Crystal; Space group; System; Theory; Remark; Result; experiment
diamond-cubic Ge(110); Fd-3m; hydrogen-terminated film, 6.1 Å thick; PBE; -; ionisation energy 4.64 eV; -
ordered In0.5Ga0.5Sb; C222; -; PBE; -; volume 26.8 A^3/atom; -
LaRu3Si2; P6/mmm; Ca substituting for La, 1 in 6; PBEsol; doubtful: the cells may differ in a second way, such as a distortion that only some of them made, so their differences needn't come from the stated change; "lattice constant a 5.636 Å; cell parameter along the c axis 3.516 Å; mean dopant–neighbour distance over the 20 closest atoms 3.316 Å; atomic volume change ΔΩ/Ω_0 -1.190 %"; -
GaInSSe; R3m; I_S (next to 3 In), 1 of 8 replaced; PBE0; -; calculated energy gap between occupied and unoccupied states 0.000 eV; -
InBNSb; P3m1; Si substituting for Sb, under -1.2% of biaxial strain in the (0001) plane (on the ordered crystal's own axes), 1 in 9; r2SCAN; -; density of states within about 0.4 eV of the Fermi energy 0.118 states/eV per atom; -
wurtzite AlN; P63mc; -; WC; -; "calculated widest band gap in the vicinity of the Fermi level 4.272 eV; calculated energy gap between occupied and unoccupied states 4.272 eV"; band gap = 6.2 eV (2H, 300 K)
NbWO4; Cmmm; -; PBEsol; -; calculated band-gap energy 0.00 eV; -
ordered InSe0.5S0.5; -; 2D sheet; HSEsol; -; "calculated widest band gap in the vicinity of the Fermi level 2.309 eV; calculated energy gap between occupied and unoccupied states 2.309 eV"; -
ordered Mg0.5Zn0.5O(11-20); R3m; 4.9 Å thick layer; LDA; doubtful: it includes the strain energy of another functional's geometry; surface energy σ 1.39 J m⁻²; -
Zn2STe; P3m1; (11-20) surface, 4.0 Å film; r2SCAN+D3(BJ); -; calculated band-gap energy 3.43 eV; bulk ZnS0.5Te0.5 (alloy): band gap = 2.36 eV
NiGe; -; (001) film, about 12 Å thick, with Al for the outermost Ge; PBE; -; density of states within about 0.2 eV of the Fermi energy 0.322 states/eV per atom; -
AlKF4(100); I-4m2; 7.3 Å thick layer; PW91; doubtful: it includes the strain energy of another functional's geometry; surface energy σ 0.23 J m⁻²; -
InSn(010); C2/m; 11.8 Å thick layer; r2SCAN; -; E_vac − E_F 3.94 eV; -
Bi4AuSn4Cu(100); C2; 6.6 Å thick layer; PBE+D3(BJ); doubtful: it includes the strain energy of another functional's geometry; surface energy σ 0.62 J m⁻²; -
Ba2Sr2MoRuO8; Amm2; -; PET-OMat-S (machine-learned potential); -; volume 15.1 A^3/atom; -
yellow TlI; -; 2D sheet, thickness of 4 layers; rev-vdW-DF2; -; electron affinity (EA) 3.16 eV; TlI (Cmcm): electron affinity = 3 eV (p-type)
PbMgSSe; R3m; (11-20) surface, 4.0 Å film; HSE06@PBE; -; calculated min. direct gap 3.519 eV; -
Ga5AlAs6; P1; neutral As-on-Ga antisite (site 2 of 5), 24-atom cell, from the pure elements; WC; doubtful: it includes the strain energy of another functional's geometry; ΔE_f 2.06 eV; -
CrB-type VB; -; -; PBE; -; "lattice constant a 3.054 Å; lattice constant b 8.050 Å; cell parameter along the c axis 2.971 Å; calculated density 5.615 g/cc; average nearest-neighbor distance 2.015 Å; separation of the closest pair of atoms 1.791 Å"; a = 3.062, b = 8.05, c = 2.973 Å (295 K, diffraction, on the paper's own axes), density = 5.6 g/cm³ (orthorhombic, theoretical density)
rhombohedral LaOF(11-20); -; 6.0 Å thick layer; WC; -; electron affinity (EA) 0.38 eV; -
Zr2TiSiO8; I-4m2; Sb substituting for Ti, 1 in 4; PBE; doubtful; ΔE_sub 7.30 eV; -
SnCuO2; P4mm; 2D sheet, thickness of 2 layers; LDA; doubtful; density of states within about 0.2 eV of the Fermi energy 0.293 states/eV per atom; -
BN; -; O_N in a sheet, 1 of 16 replaced; vdW-DF-C09; -; E_vac − E_F 1.62 eV; -
EuGeN2; P3m1; -; PET-OMat-S (machine-learned potential); -; volume 16.3 A^3/atom; -
ordered HgTe0.75S0.25; P-43m; -; LDA; doubtful; "modulus of rigidity (Hill average) 10.39 GPa; Hill-averaged Young's modulus 29.15 GPa; Poisson's ratio (Hill) 0.403; v_L (polycrystal) 2.823 km/s; shear sound speed (polycrystalline) 1.137 km/s; θ_D^el 121.5 K"; -
alpha-Al; -; -; PBEsol; -; volume 16.2 A^3/atom; volume = 16.41 Å³/atom (diffraction)
Mo3WTaP5; P3m1; As_P (site 4 of 5), 1 of 20 replaced; PBE; doubtful: it includes the strain energy of another functional's geometry; ΔE_sub 1.02 eV; -
TaSiC2(11-20); R3m; 4.8 Å thick layer; PBEsol; -; "average nearest-neighbor distance 1.886 Å; film thickness (nucleus to nucleus) 3.364 Å; separation of the closest pair of atoms 1.811 Å"; -
GeBiSbSe4; R3m; -; rev-vdW-DF2; doubtful; conduction-band effective mass 0.17 m_e; -
CuAl(100); C2/m; 3.8 Å thick layer; LDA; -; density of states within about 0.2 eV of the Fermi energy 0.512 states/eV per atom; -
Cu4Co(100); C2/m; 7.3 Å thick layer; PBEsol; -; surface energy σ 2.06 J m⁻²; -
Sn2VTaS6TeSe; P3m1; -; rVV10; -; net magnetic moment μ 0.10 μB per atom; -